As₂Cd₂CuO₈ (P1̄) by DFT-HSE06 -> enthalpy of formation -1.26 eV atom⁻¹
KBaHgSb (F-43m) by DFT-r2SCAN -> enthalpy of formation -0.82 eV atom⁻¹
Mg₃SeTe₃Zn (Cm) by MACE-MPA-0 (machine-learned potential) -> enthalpy of formation -0.86 eV atom⁻¹
Al₂Ga₂InN₅ (R3m) by optB88-vdW (remark: doubtful: it includes the strain energy of another functional's geometry) -> enthalpy of formation -0.96 eV atom⁻¹
S₃Te₄Zn₇ (Imm2) by r2SCAN+SOC (remark: doubtful: it includes the strain energy of another functional's geometry) -> enthalpy of formation -0.69 eV atom⁻¹
Al₂BInSb₄ (Amm2) by PET-MAD-S 1.6 (machine-learned potential) -> enthalpy of formation 0.05 eV atom⁻¹
CdHg₃STe₄Zn (Cm) by MACE-MPA-0 (machine-learned potential) -> enthalpy of formation -0.32 eV atom⁻¹
CoMgRuTa (F4̄3m) by r2SCAN+rVV10 -> enthalpy of formation -0.23 eV atom⁻¹
AlRh (I41/amd) by DFT-r2SCAN -> enthalpy of formation -0.78 eV atom⁻¹ [measured: AlRh (Pm-3m): formation enthalpy -212.7 kJ/mol, or -1.102 eV/atom (powder, direct synthesis calorimetry)]
PbSiSn₂ (R3m) by TM (remark: doubtful: the cell isn't fully relaxed) -> enthalpy of formation 0.26 eV atom⁻¹
Au₄CuMg₂ (I4/mmm) by DFT-r2SCAN -> enthalpy of formation -0.34 eV atom⁻¹
MgSeTe₄Zn₄ (R3m) by PET-OMat-S (machine-learned potential) -> enthalpy of formation -0.58 eV atom⁻¹
CHf₄O₃ (P4/mmm) by DFT (LDA) -> enthalpy of formation -2.28 eV atom⁻¹
KS₂Tl (P6̄m2) by SCAN (remark: doubtful: it includes the strain energy of another functional's geometry) -> enthalpy of formation -0.71 eV atom⁻¹
AlGaTe₃ (Cmc2₁) by PET-OMat-S+D3(BJ) (machine-learned potential) -> enthalpy of formation -0.32 eV atom⁻¹
Pd₂Sn₂Sr (I4/mmm) by DFT-HSE06 (remark: doubtful: it includes the strain energy of another functional's geometry) -> enthalpy of formation -0.80 eV atom⁻¹
Au₃TaTe₄ (P4̄3m) by DFT-PBEsol -> enthalpy of formation -0.17 eV atom⁻¹
Br₅CdClRbSb (P1) by optB88-vdW (remark: doubtful: it includes the strain energy of another functional's geometry) -> enthalpy of formation -1.27 eV atom⁻¹
Al₅MoNbRh (Pmm2) by DFT-r2SCAN -> enthalpy of formation -0.45 eV atom⁻¹
As₄OsSi₄ (P1) by PET-OMAD-S (machine-learned potential) -> enthalpy of formation -0.16 eV atom⁻¹
AlBaGa₂Zn (I4̄m2) by DFT-HSE06 -> enthalpy of formation -0.41 eV atom⁻¹
TaZn₇ (Fm3̄m) by PET-OMat-S (machine-learned potential) -> enthalpy of formation 0.01 eV atom⁻¹
Sc2In3YN6 (C2/m) by DFT (LDA) (remark: doubtful: it includes the strain energy of another functional's geometry) -> enthalpy of formation -1.31 eV atom⁻¹
AsCuNi (F4̄3m) by DFT-PBEsol -> enthalpy of formation -0.09 eV atom⁻¹